DFT results

DFT-LDA run on thenardite-type cadmium orthosilicate finished: B_0 = 139 GPa; vs expt.: bulk modulus = 119.2 GPa (single crystal, 298 K, single-crystal X-ray diffraction in a diamond-anvil cell to 9.51 GPa)
RPA run on cubic perovskite potassium trifluoromanganate in Pm3̄m, r2SCAN+U relaxed structure finished: B_0 = 71 GPa; vs expt.: bulk modulus = 64.89 GPa (cubic perovskite, 298 K, adiabatic, from single-crystal elastic constants, ultrasonic pulse)
revTPSS run on zircon-type erbium vanadate finished: B_0 = 139 GPa; vs expt.: bulk modulus = 134 GPa (single crystal, single-crystal XRD in helium)
vdW-DF3-opt2 run on hcp Cd in P63/mmc finished: B_0 = 49 GPa; vs expt.: bulk modulus = 46 GPa (298 K)
PBEsol, Reuss's bound, as under hydrostatic pressure run on 1T-titanium(IV) selenide finished: B_0 = 30 GPa
HSEsol run on ceria (ceric oxide) in Fm3̄m finished: B_0 = 221 GPa; vs expt.: bulk modulus = 230 GPa (fluorite)
revTPSS run on barium manganese tetrafluoride in Cmc2₁ finished: B_0 = 53 GPa
MS2 run on A15 trichromium silicide finished: B_0 = 269 GPa
optB88-vdW run on HfB₂O₅ in P2₁/c finished: B_0 = 230 GPa; vs expt.: bulk modulus = 223 GPa (single crystal, synchrotron single-crystal X-ray diffraction in a diamond anvil cell)
vdW-DF2 run on lanthanum calcium oxoborate in Cm finished: B_0 = 92 GPa
DFT (r2SCAN) run on gallium monoarsenide finished: B_0 = 72 GPa; vs expt.: bulk modulus = 75.4 GPa (single crystal, 298 K, from single-crystal elastic constants)
r2SCAN, Reuss's bound at 300 K run on tetraboron carbide in Cm finished: B_0 = 237 GPa; vs expt.: B4C (R-3m): bulk modulus = 247 GPa
r2SCAN+D4 run on rock-salt columbium carbide finished: B_0 = 317 GPa; vs expt.: bulk modulus = 320 GPa (298 K, isothermal)
r2SCAN+D3 run on delafossite CoPdO2 in R-3m finished: B_0 = 235 GPa; vs expt.: bulk modulus = 224 GPa (delafossite, 3rd-order Birch-Murnaghan fit, high-pressure XRD)
HSEsol run on NaCl-type thulium(II) telluride, valence configuration includes 4f finished: B_0 = 41 GPa; vs expt.: bulk modulus = 46 GPa
MS2, Reuss's bound, as under hydrostatic pressure run on paraelectric antimony sulphoiodide in Pnma finished: B_0 = 12 GPa
LAK run on ferrous aluminate in Fd3̄m finished: B_0 = 205 GPa; vs expt.: bulk modulus = 193.9 GPa (normal spinel, literature compression study)
DFT (r2SCAN) run on CeS in Fm-3m finished: B_0 = 76 GPa; vs expt.: bulk modulus = 82 GPa (static compression)
r2SCAN0 run on cubic perovskite thallium manganese trichloride finished: B_0 = 39 GPa
BEEF-vdW run on chalcopyrite CuAlS2 in I-42d finished: B_0 = 75 GPa; vs expt.: bulk modulus = 94 GPa (chalcopyrite)
rVV10 run on spinel ZnGa2O4 in Fd-3m finished: B_0 = 168 GPa; vs expt.: bulk modulus = 233 GPa (spinel)
BLYP run on Ti2GaN in P63/mmc finished: B_0 = 141 GPa; vs expt.: bulk modulus = 189 GPa (hexagonal, fit to compression data up to about 50 GPa)
revTPSS run on ilmenite-type magnesium metasilicate finished: B_0 = 201 GPa; vs expt.: bulk modulus = 210 GPa (akimotoite, isothermal, from P-V-T fit)
PET-OMat, Reuss's bound at 300 K, on a structure that the potential relaxed and DFT didn't run on W in Im-3m finished: B_0 = 289 GPa; vs expt.: bulk modulus = 314 GPa (at low temperature)
vdW-DF-cx run on magnesite (magnesium carbonate) finished: B_0 = 108 GPa; vs expt.: bulk modulus = 112 GPa (calcite type, acoustic measurement)
optB86b-vdW, under hydrostatic pressure run on orthorhombic lanthanum gallium oxide finished: B_0 = 165 GPa; vs expt.: bulk modulus = 165 GPa (second-order Birch-Murnaghan fit to published V-P data)
r2SCAN+rVV10 run on potassium cyanide in Pmmn finished: B_0 = 19 GPa; vs expt.: KCN (cubic, Fm-3m): bulk modulus = 14.3 GPa (single crystal, 298 K, derived from single-crystal elastic constants)
MS2 run on bismuth copper selenium oxide in P4/nmm finished: B_0 = 88 GPa; vs expt.: bulk modulus = 83 GPa (powder, synchrotron XRD in diamond anvil cell)
r2SCAN0 run on 3C-SiC in F-43m finished: B_0 = 241 GPa; vs expt.: bulk modulus = 224 GPa (β (cubic))
PBE0 run on Bi2Ge3O9 in P63/m finished: B_0 = 39 GPa
r2SCAN+D3 run on BaSO4 in Pnma finished: B_0 = 61 GPa; vs expt.: bulk modulus = 53 GPa (barite, isotropic polycrystalline average)
BEEF-vdW run on crednerite CuMnO₂ finished: B_0 = 96 GPa; vs expt.: bulk modulus = 116 GPa (monoclinic distorted delafossite, powder, synchrotron XRD in diamond anvil cell)